{"formula": "tetragonal Au4 Hf1 Mg2 Zr1", "sg": "P4/mmm", "case": "on the lattice of Mg2HfZrRh4", "xc": "r²SCAN", "mean distance to the nearest neighbour [Å]": 2.743, "mean distance from the Au site to its 8 nearest neighbours [Å]": 2.749}
{"formula": "rhombohedral Al1 Ga1 In3 N5", "sg": "R3m", "xc": "HSE06", "remark": "doubtful: it includes the strain energy of another functional's geometry", "energy of formation [eV per atom]": -0.25}
{"formula": "orthorhombic Be1 Cd2 Se1 Te3 Zn1", "sg": "Amm2", "xc": "PBEsol", "remark": "doubtful", "static permittivity": 11.2}
{"formula": "MgZn3S4", "sg": "P-43m", "case": "-3% biaxial strain in the (001) plane", "xc": "HSE06", "calculated smallest direct gap [eV]": 3.605, "observed": "Zn0.75Mg0.25S (alloy, P63mc): band gap = 3.95 eV (film, 300 K, optical transmission)"}
{"formula": "hexagonal Mg1 N2 Ti3", "sg": "P6_3/mmc", "xc": "PBEsol", "energy of formation [eV per atom]": -1.33}
{"formula": "orthorhombic V3 Zn1", "sg": "Cmmm", "xc": "PBEsol", "bulk modulus [GPa]": 173}
{"formula": "CuSe2O5", "sg": "C2/c", "xc": "r²SCAN+D3(BJ)", "remark": "not the ground state", "largest spin moment on one atom [μB]": 0.671, "observed": "ordered moment = 0.52 μB (monoclinic, single crystal, for Cu, 6 K, single-crystal neutron diffraction)"}
{"formula": "hexagonal Al1 Cu2 Ge1 La2", "sg": "P-6m2", "xc": "r²SCAN", "density [g/cm³]": 6.106, "mean distance to the nearest neighbour [Å]": 2.728, "lattice constant a [Å]": 4.297, "lattice constant c [Å]": 8.581, "mean distance from the Al site to its 3 nearest neighbours [Å]": 2.481}
{"formula": "Rb2BiSbO4", "sg": "C2", "xc": "r²SCAN+SOC", "volume [Å³ per atom]": 21.2}
{"formula": "monoclinic Br2 I4 Li2 Te1", "sg": "C2", "xc": "HSE06+D3", "volume [Å³ per atom]": 34.1}
{"formula": "AgBSSe", "sg": "I212121", "xc": "SG4", "mean electron mass [electron masses]": 0.31}
{"formula": "trigonal As2 Ba1 Pd2 Sr1", "sg": "P-3m1", "xc": "optB88-vdW", "volume [Å³ per atom]": 25.1}
{"formula": "rhombohedral Ba1 I6 K2 Sr1", "sg": "R3", "xc": "r²SCAN0", "calculated smallest direct gap [eV]": 6.087}
{"formula": "MgMnNi4Au2N2", "sg": "I4/mmm", "xc": "HSE06", "remark": "not the ground state", "density of states within about 0.4 eV of the Fermi level [states/eV per atom]": 0.166, "spin polarisation near the Fermi level [%]": -12.96, "largest spin moment on one atom [μB]": 3.496}
{"formula": "monoclinic Cl3 F1 Pd1", "sg": "Cm", "xc": "PET-MAD-S 1.6 (machine-learned potential)", "transverse speed of sound in a polycrystal [km/s]": 1.921, "elastic Debye temperature [K]": 234.6}
{"formula": "tetragonal Al2 Cu1 Ni1 Ti2 Zn2", "sg": "P-4m2", "xc": "HSE06", "calculated band gap [eV]": 0.00}